Simulation summary

compound, symmetry, case, theory, remark, result, experimental value
ordered Cd0.5Mg0.5Te, "P3m1, trigonal", "iodine atom occupying a tellurium lattice site (next to 3 Cd and 1 Mg), 1-in-18 doping, with +1.6% equibiaxial strain parallel to (0001)", PBEsol, -, lattice constant a 4.649 Å; lattice constant c 7.388 Å; mean distance from the doped site to its 4 nearest neighbours 3.028 Å; change in volume per atom 0.369 %, -
SnZrSr2O6, "I4/m, tetragonal", "lead atom occupying a strontium lattice site, 1 out of 6", PBE, doubtful: it includes the strain energy of another functional's geometry, substitution energy 4.39 eV, -
NbSSe, -, "bismuth atom occupying a selenium lattice site in a sheet, 1 out of 12", PBEsol, -, substitution energy 1.32 eV, -
ZnTe, "F-43m, cubic", -, r2SCAN, -, highest zone-centre vibration of the computed cell 180.7 cm⁻¹, -
Zr2Hf4C3N3, "Cm, monoclinic", -, BLYP, -, density of states within about 0.4 eV of the Fermi level 0.237 states/eV per atom, -
CoMnTi2(110) surface, "P4/mmm, tetragonal", 4.2 Å thick layer, PBE, doubtful: it includes the strain energy of another functional's geometry, surface energy 2.41 J/m², -
ordered AlP0.75Sb0.25(11-20) surface, "R3m, rhombohedral", 8.0 Å thick layer, r2SCAN, -, electron affinity 4.30 eV, -
fcc Ni, -, -, r2SCAN, -, density of states within about 0.4 eV of the Fermi level 1.179 states/eV per atom; spin polarisation near the Fermi level -77.20 %; largest spin moment on one atom 0.809 μB, "ordered moment 0.62 μB (for Ni, neutron scattering)"